Calculated properties

According to r2SCAN-L, V5CoGe2 (space group P-4m2) has a theoretical energy band gap of 0.00 eV.
At the hybrid DFT (HSE06) level, Ni3In (space group P63/mmc) (+3% biaxial strain in the (0001) plane) shows a theoretical energy band gap of 0.00 eV. As measured, unstrained Ni3In (P63/mmc) has a band gap of 0 eV (a metal, no gap).
At the hybrid DFT (HSE06) level, PoSe3 (space group Im-3m, cubic) shows a theoretical energy band gap of 0.00 eV.
According to mBJ, Cu3K2RbSb2 (space group R-3m, rhombohedral) (on the lattice of RbK2Cu3As2) has a theoretical energy band gap of 1.46 eV.
At the QSGW level, GaBN2 (space group P3m1, trigonal) (-2% biaxial strain in the (0001) plane) shows a theoretical energy band gap of 5.31 eV.
At the r2SCAN-L level, ZrTi4Se10 (space group P-3m1) (on the lattice of ZrTi4S10) shows a theoretical energy band gap of 0.00 eV.
At the hybrid DFT (HSE06) level, double perovskite MoZnBa2O6 shows a theoretical energy band gap of 3.61 eV.
At the DFT (PBEsol) level, Pd9Ni7 (space group I4/mmm, tetragonal) (remark: doubtful) shows a theoretical energy band gap of 0.00 eV.
According to DFT-LDA, ordered Rb0.5K2.5As (space group P3m1, trigonal) (remark: doubtful: the gap is so narrow that the bands may be crossed or inverted) has a theoretical energy band gap of 0.10 eV.
According to hybrid DFT (HSE06), Al4HgAs4Se (space group R3m, rhombohedral) has a theoretical energy band gap of 1.92 eV.
According to rev-vdW-DF2, Sb3AsS3 (space group R-3m, rhombohedral) has a theoretical energy band gap of 0.00 eV.
At the GW (G0W0@PBE) level, ordered Zr0.5Ti0.5S2 (space group I-4, tetragonal) shows a theoretical energy band gap of 2.83 eV.
According to DFT (PBEsol), AgNiPd6 (space group P4/mmm, tetragonal) (+0.5% uniaxial strain along [001]) has a theoretical energy band gap of 0.00 eV.
According to DFT (r2SCAN), Lu6AsS4 (space group Cmcm) has a theoretical energy band gap of 0.00 eV.
At the r2SCAN+D3(BJ) level, InGaF6 (space group R-3) shows a theoretical energy band gap of 5.42 eV.
According to hybrid DFT (HSE06), alpha-Al4SiC4 (-1% uniaxial strain along [0001]) has a theoretical energy band gap of 1.97 eV. In experiments on unstrained Al4SiC4 (hexagonal, P63mc), the band gap is 2.4 eV (single crystal, UV-Vis-NIR transmittance).